DFT results

1. Fe (Fm-3m), (001) surface, 8.5 Å film: r²SCAN magnetization M 2.77 μB per atom
2. α-TeO2 (P41212): GGA-PBEsol lattice constant a 4.821 Å, unit-cell parameter c 7.447 Å, density 6.125 g cm⁻³, mean nearest-neighbour distance 1.918 Å, shortest nearest-neighbor distance 1.918 Å; vs measured: a = 4.81, c = 7.613 Å (paratellurite, tetragonal), density 6 g/cm³ (paratellurite, 293 K)
3. (111) L12 NiAu3 surface, 4.6 Å thick layer: GGA-PBE calculated bandgap energy 0.00 eV
4. In2GaAlO6 (P-6m2): HSE06@PBE calculated largest gap near EF 3.169 eV, calculated energy separation between the highest filled and lowest empty states 3.169 eV
5. InGaAlSb3 (P3m1): GGA-PBEsol (remark: doubtful) polycrystalline shear modulus in the Voigt-Reuss-Hill approximation 23.02 GPa, E_Hill 59.66 GPa, elastic modulus C11 80.38 GPa, elastic modulus C12 38.24 GPa, elastic modulus C13 26.63 GPa, elastic modulus C33 94.79 GPa
6. InGaSSe (R3m), As substituting for Se, 1 out of 7: LDA (remark: doubtful: it includes the strain energy of another functional's geometry) ΔE_sub 1.35 eV
7. (110) WMoGe2Si2 surface (C2/m), 12.2 Å thick layer: PET-OMat-S (machine-learned potential) surface energy σ 1.69 J m-2
8. vanadium(IV) selenide (VSe2) (P-3m1): LDA electronic density of states near the Fermi level (within about 0.2 eV) 0.806 states/eV per atom, mean carrier speed at the Fermi energy 2.957 10⁵ m/s
9. CeCu2Ge2 (I4/mmm): GGA-PBEsol volume 16.9 A^3/atom
10. (100) KLaC2O6 surface (Pmn21), 10.2 Å thick layer: GGA-PBE conduction band minimum below the vacuum level 2.32 eV
11. (110) MnCo2Pd surface (P4mm), 3.9 Å thick layer: MACE-MPA-0 (machine-learned potential) surface energy σ 1.79 J m-2
12. Ba4Se3S5 (P1): LDA bulk modulus 43 GPa
13. BiSbAs2O8 (Pm): r²SCAN+D4 heat of formation -1.43 eV/atom
14. (100) GaAl4Sb5 surface (Imm2), 4.4 Å thick layer: r²SCAN IP 5.32 eV
15. karrooite (MgTi2O5) (Cmcm), (001) surface, 10.1 Å film: GGA-PBE conduction band minimum below the vacuum level 3.91 eV
16. tantalum(IV) carbide (TaC), (110)-cut slab, ~8 Å thick: optB86b-vdW (remark: doubtful) electronic density of states near the Fermi level (within about 0.2 eV) 0.447 states/eV per atom
17. TiOsP (P31m), neutral missing P atom (next to 6 Os and 3 Ti), supercell size: 27 atoms, reference: pure elements: GGA-PBEsol energy of formation 1.86 eV
18. carborundum (SiC) (P3m1): optB88-vdW calculated bandgap energy 0.89 eV; vs measured: SiC (6H): band gap 3.03 eV (indirect; same value listed for 0 K and room temperature)
19. Cd5Se2Te3 (Cm): GGA-PBE lattice constant a 15.15 Å, unit-cell edge length b 4.572 Å, unit-cell parameter c 11.18 Å, density 5.444 g cm⁻³, mean nearest-neighbour distance 2.743 Å, lattice parameter β (conventional cell) 119.7 deg
20. orthorhombic dicadmium stannate, neutral Cd-on-Sn antisite defect, cell size N_atoms = 28: GGA-PBEsol M_tot per cell 1.999 μ_B, largest on-site spin moment 0.247 μ_B
21. CoPdPtNi (Pm): GGA-PBEsol density 13.63 g cm⁻³, mean nearest-neighbour distance 2.588 Å, lattice constant a 5.324 Å, unit-cell edge length b 2.658 Å, unit-cell parameter c 7.687 Å, lattice parameter β (conventional cell) 110.2 deg
22. (010) LaPt2GeSi surface (Pmm2), 6.5 Å thick layer: r²SCAN calculated bandgap energy 0.00 eV
23. TiMoSe4 (P-6m2), Nb substituting for Ti, 11.1% Nb-doped: optB88-vdW electronic density of states near the Fermi level (within about 0.4 eV) 0.340 states/eV per atom
24. BiSbTe2S (Cm): PBE+D3(BJ) Te–neighbour distance averaged over the 3 closest atoms 3.026 Å, S–neighbour distance averaged over the 3 closest atoms 2.882 Å
25. TiNiSi2, (100) film, about 8 Å thick (on the ordered crystal's own axes), with Nb for the outermost Ti: GGA-PBE electronic density of states near the Fermi level (within about 0.2 eV) 0.522 states/eV per atom
26. WMoS2Se2 (P3m1), neutral missing W atom (next to 6 Se), supercell size: 36 atoms, reference: pure elements: PBE+D3(BJ) energy of formation 4.88 eV
27. thorium monosulphide (ThS) (Fm-3m): r²SCAN lattice constant a 5.724 Å, density 9.353 g cm⁻³, mean nearest-neighbour distance 2.862 Å, shortest nearest-neighbor distance 2.862 Å; vs measured: a = 5.685 Å (X-ray diffraction), density 9.56 g/cm³ (cubic)
28. (010) Mn2CoNiP2 surface (P21/m), 6.8 Å thick layer: r²SCAN (remark: doubtful) vacuum work function 4.56 eV
29. Sc2ZnO4 (Fd-3m): MACE-MPA-0 (machine-learned potential) longitudinal acoustic velocity (polycrystalline average) 7.691 km/s, polycrystalline transverse sound velocity 4.060 km/s, Debye characteristic temperature from elastic data 586.2 K
30. Ge2SeTe (P21/m), sheet, 1 layer: GGA-PBEsol conduction band minimum below the vacuum level 3.42 eV
31. (110) zinc-blende ZnS surface, 15.4 Å thick layer: LAK IP 6.46 eV; vs measured: ionisation energy 7.5 eV ((110) face, photoemission)
32. Au2Ag3Pd3In2 (Pm): GGA-PBEsol Ag–neighbour distance averaged over the 12 closest atoms 2.896 Å, Pd–neighbour distance averaged over the 12 closest atoms 2.885 Å